## Hf1 O4 Zr1 (space group Pban)
PBE results
a-axis lattice constant: 5.100 angstrom
unit cell dimension b: 5.254 angstrom
lattice parameter c: 5.099 angstrom
density ρ: 8.111 g/cc
average nearest-neighbor distance: 2.062 angstrom
minimum Zr–neighbor distance d_min: 2.087 angstrom

## O4 Ti1 Zr1 (space group P-4m2), at 12 gigapascals
PBEsol results
a-axis lattice constant: 3.434 angstrom
lattice parameter c: 5.000 angstrom
density ρ: 5.721 g/cc
average nearest-neighbor distance: 1.977 angstrom
shortest Zr–neighbor distance in the first coordination shell: 2.007 angstrom
maximum distance from Zr to its first-shell neighbors: 2.007 angstrom
experiment: O4 Ti1 Zr1 (orthorhombic, Pbcn) at ambient pressure: density 5.15 g/cm³ (theoretical density from unit cell)

## NaMgBO3 (space group C2/c), -0.5% uniaxial strain along [100]
PBE results
a-axis lattice constant: 5.032 angstrom
unit cell dimension b: 8.890 angstrom
lattice parameter c: 5.583 angstrom
density ρ: 2.861 g/cc
average nearest-neighbor distance: 1.692 angstrom
shortest Mg–neighbor distance in the first coordination shell: 2.088 angstrom
experiment: NaMgBO3 (C2/c): a = 5.013, b = 8.801, c = 5.528 Å (295 K, powder X-ray diffraction, on the paper's own axes)

## B2 Ni13 Y3 (space group P6/mmm), at 1.5 gigapascals
PBEsol results
a-axis lattice constant: 4.860 angstrom
lattice parameter c: 10.76 angstrom
density ρ: 7.934 g/cc
average nearest-neighbor distance: 2.297 angstrom
shortest Y–neighbor distance in the first coordination shell: 2.806 angstrom
maximum distance from Y to its first-shell neighbors: 3.197 angstrom
experiment: B2 Ni13 Y3 (P6/mmm) at ambient pressure: a = 4.942 Å (298 K)

## Pb2 S1 Se1 (space group R-3m), biaxial ε∥ = +4.5%, (0001) plane
PBEsol results
a-axis lattice constant: 4.435 angstrom
lattice parameter c: 19.74 angstrom
density ρ: 7.784 g/cc
average nearest-neighbor distance: 3.025 angstrom
shortest Se–neighbor distance in the first coordination shell: 3.082 angstrom
maximum distance from Se to its first-shell neighbors: 3.082 angstrom

## Co2 Li1 O8 Rh3 (space group R3m)
PBE+U results
a-axis lattice constant: 6.036 angstrom
lattice parameter c: 14.41 angstrom

## In2 P1 Sb1 (space group P3m1), +0.5% strain applied along the [0001] axis
PBE results
a-axis lattice constant: 4.436 angstrom
lattice parameter c: 7.365 angstrom
density ρ: 5.060 g/cc
average nearest-neighbor distance: 2.665 angstrom
shortest Sb–neighbor distance in the first coordination shell: 2.797 angstrom
maximum distance from Sb to its first-shell neighbors: 2.880 angstrom

## Cd1 Ce1 Pd1 (space group P-62m)
PBEsol results
a-axis lattice constant: 7.548 angstrom
lattice parameter c: 3.968 angstrom
density ρ: 9.133 g/cc
average nearest-neighbor distance: 2.869 angstrom
experiment: a = 7.677 Å

## Ag3 Sb1 (space group Pmmn), biaxial ε∥ = -1%, (010) plane
PBE results
a-axis lattice constant: 4.852 angstrom
unit cell dimension b: 6.109 angstrom
lattice parameter c: 5.332 angstrom
density ρ: 9.359 g/cc
average nearest-neighbor distance: 2.968 angstrom
shortest Sb–neighbor distance in the first coordination shell: 3.015 angstrom
experiment: Ag3 Sb1 (Pmmn): a = 4.85, b = 5.99, c = 5.24 Å (diffraction, on the paper's own axes); unstrained Ag3 Sb1 (dyscrasite): density 9.74 g/cm³ (given as specific gravity)

## Hf1 O8 Ti2 Zr1 (space group P422), -1.5% strain applied along the [110] axis
r2SCAN results
a-axis lattice constant: 5.054 angstrom
lattice parameter c: 4.885 angstrom
density ρ: 6.568 g/cc
average nearest-neighbor distance: 1.919 angstrom
shortest O–neighbor distance in the first coordination shell: 1.868 angstrom
maximum distance from O to its first-shell neighbors: 1.869 angstrom

## Hg2 La1 Mg1 (space group Fm-3m)
PBE results
a-axis lattice constant: 7.445 angstrom
density ρ: 9.084 g/cc
average nearest-neighbor distance: 3.224 angstrom
shortest La–neighbor distance in the first coordination shell: 3.224 angstrom
maximum distance from La to its first-shell neighbors: 3.224 angstrom

## Ge1 Ni1 Pt1 Si1 (space group Pm)
PBEsol results
a-axis lattice constant: 5.423 angstrom
unit cell dimension b: 3.494 angstrom
lattice parameter c: 5.913 angstrom
density ρ: 10.51 g/cc
average nearest-neighbor distance: 2.354 angstrom
conventional unit cell angle β: 90.12 °